We ran HSE06 hybrid DFT on ZrSCl (space group I-4m2, tetragonal) and found that its computed bandgap energy is 0.25 eV.
When SrRu₂Si₂ (space group I4/mmm, tetragonal) is calculated with r2SCAN, harmonic, the lowest zone-centre optical mode frequency calculated with r2SCAN (negative if imaginary) is 126 1/cm, the r2SCAN maximum zone-center phonon frequency without the nonanalytic correction is 398 1/cm, the r2SCAN frequency of the softest cell-doubling mode (imaginary shown as negative) is 81 1/cm, the largest imaginary phonon frequency (r2SCAN, given as negative, 0 if none) is 0 1/cm, the highest phonon frequency calculated with r2SCAN is 423 1/cm and the average phonon frequency (r2SCAN) is 232 1/cm.
When KBePO₄ (space group P6₃, hexagonal) is calculated with r2SCAN meta-GGA, the calculated density is 2.76 g/cm3, the E_compound − E_competing phases is 12 meV per atom and the cohesive energy (E_coh) is 5.46 eV/atom.
When HgC2H6 (space group Pnnm) is calculated with r2SCAN+D4, the calculated density is 3.90 g/cm3 and the E_compound − E_competing phases is 180 meV per atom.
We ran r2SCAN+rVV10 on Cs2P4S11 (space group C2) and found that its cell volume per atom is 26.3 Å³/atom.
We ran r2SCAN meta-GGA on Ge₂O₃ (space group R-3, rhombohedral) and found that its calculated density is 4.62 g/cm3 and its cohesive energy (E_coh) is 4.81 eV/atom.
We ran r2SCAN+rVV10 on ZrVI₆ (space group R3, rhombohedral) and found that its calculated density is 5.13 g/cm3, its E_compound − E_competing phases is -9 meV per atom and its cohesive energy (E_coh) is 3.44 eV/atom.
When PaOF3 (space group Cm) is calculated with r2SCAN+rVV10, the net magnetization is 0.00 μ_B/atom.
We ran r2SCAN meta-GGA on BaAg₂ (space group P6/mmm, hexagonal) and found that its cell volume per atom is 29.8 Å³/atom. Measurements on BaAg2 (Imma) find a volume of 28.16 Å³/atom (diffraction).
We ran HSE06 with spin-orbit coupling on Zn₃As₂ (space group P4₂/nmc, tetragonal) and found that its Eg,dir − Eg (HSE06+SOC) is 0.00 eV and its SOC-induced band gap narrowing (HSE06) is 0.11 eV.
When LiAuO (space group I4/mmm, tetragonal) is calculated with r2SCAN meta-GGA, the calculated density is 9.11 g/cm3, the E_compound − E_competing phases is 97 meV per atom and the cohesive energy (E_coh) is 3.69 eV/atom.
When Li2CN2 (space group I4/mmm) is calculated with HSE06 hybrid DFT, the computed bandgap energy is 4.87 eV.
When Sr₂Pd (space group Fm-3m, cubic) is calculated with r2SCAN meta-GGA, the ΔHf is -0.42 eV/atom.
When CrMn2As2 (space group C2/m) is calculated with r2SCAN meta-GGA, the maximum local magnetic moment is 3.91 Bohr magnetons, the spontaneous magnetization is 0.00 T, the spin polarization ratio at the Fermi energy (absolute value) is 0.0 % and the FM stabilisation energy against the most favourable competing order is -261 meV per magnetic atom.
When half-Heusler TiRhSn is calculated with r2SCAN meta-GGA, the calculated density is 7.72 g/cm3, the E_compound − E_competing phases is 61 meV per atom, the cohesive energy (E_coh) is 5.09 eV/atom and the total DOS at the Fermi energy is 0.88 per eV per atom.
We ran HSE06 with spin-orbit coupling on Cs₂ZnBr₄ (space group Pnma, orthorhombic) and found that its computed bandgap energy is 5.08 eV.
When PbSiSe₃ (space group P2₁/c, monoclinic) is calculated with r2SCAN meta-GGA, the r2SCAN-calculated ε_inf is 7.41.
We ran HSEsol on wurtzite-stannite Cu₂ZnSiSe₄ and found that its net magnetization is 0.00 μ_B/atom.
When Ba₂AuBi (space group Fm-3m, cubic) is calculated with HSE06 hybrid DFT, the computed smallest valence-to-conduction band separation at the same k-point is 1.18 eV, the calculated density is 7.72 g/cm3 and the E_compound − E_competing phases is -9 meV per atom.
When CuFeO(AsO₄) (space group C2/c, monoclinic) is calculated with HSE06 hybrid DFT, the net magnetization is 0.00 μ_B/atom.
When ScPt₄AuGe (space group P4/mmm, tetragonal) (NM calculation) is calculated with r2SCAN meta-GGA, the calculated density is 15.82 g/cm3, the cohesive energy (E_coh) is 5.64 eV/atom and the total DOS at the Fermi energy is 0.22 per eV per atom.
We ran HSE06 hybrid DFT on Li2BeF4 (space group R-3) and found that its computed bandgap energy is 9.99 eV.
We ran r2SCAN meta-GGA on Na₂Be₅P₄ (space group P-4m2, tetragonal) and found that its calculated density is 2.24 g/cm3 and its cohesive energy (E_coh) is 3.60 eV/atom.
We ran r2SCAN meta-GGA on TiCrB₈ (space group Pmmm, orthorhombic) and found that its cell volume per atom is 8.0 Å³/atom.